Computed values

crystal	space group	case	method	remark	result	experiment
ilmenite cadmium metastannate	-	-	r2SCAN	-	D_calc 7.070 g/cc; mean nearest-neighbour (NN) spacing 2.092 Å; a-axis length 5.490 Å; c lattice constant 15.07 Å; minimum distance from Sn to any other atom 2.056 Å	a = 5.453, c = 14.96 Å (ilmenite, 298 K); CdSnO3 (perovskite type, Pnma): density = 7.615 g/cm³ (X-ray cell volume)
ordered WSe0.25Te1.75	P3m1, no. 156	-	revTPSS	doubtful	CBM effective mass 0.52 m0	-
ordered In0.75Ga0.25Se0.5S0.5	R3m, no. 160	(0001) in-plane biaxial strain of +2.4%	r2SCAN+D3(BJ)	-	strain energy Es 8.824 meV atom⁻¹; mean in-plane stress σ∥ (positive = tensile) 2.153 GPa	-
Mn2SeTe	P-4m2	-	PBE	not the ground state	magnetic moment per atom 2.41 μB per atom	-
Zr3S5Se	P3m1	-	PET-OMAD-S+D3(BJ) (machine-learned potential)	-	ΔEf -1.63 eV/atom	-
K5CuSb2	R-3m, no. 166	-	PET-OMat-S (machine-learned potential)	-	volume 36.8 Å^3/atom	-
ScGaAlN3	I4mm	-3% biaxial strain in the (001) plane, other dimensions held	HSE06	-	calculated Eg 1.83 eV	-
WCo2Al	Fm-3m	spins alternating (110) planes	LDA	doubtful: it includes the strain energy of another functional's geometry	E − E(FM start) 4.14 meV per Co atom	-
LiAgTa2O6	R3	-	MACE-MPA-0 (machine-learned potential)	-	softest optical mode frequency at q = 0 (negative if unstable) 62.82 cm-1	-
Pt2Ga3	P-3m1, no. 164	-	CHGNet 0.3.0 (machine-learned potential)	-	softest optical mode frequency at q = 0 (negative if unstable) -46.28 cm-1	-
paraelectric lithium niobate	-	under 5 GPa	PET-OMat-S (machine-learned potential)	-	volume 10.7 Å^3/atom	LiNbO3 (R-3c) at ambient pressure: volume = 10.29 Å³/atom (diffraction)
BaFe2P2I2	Immm	spins alternating (110) planes	PBE	-	calculated Eg 0.43 eV	-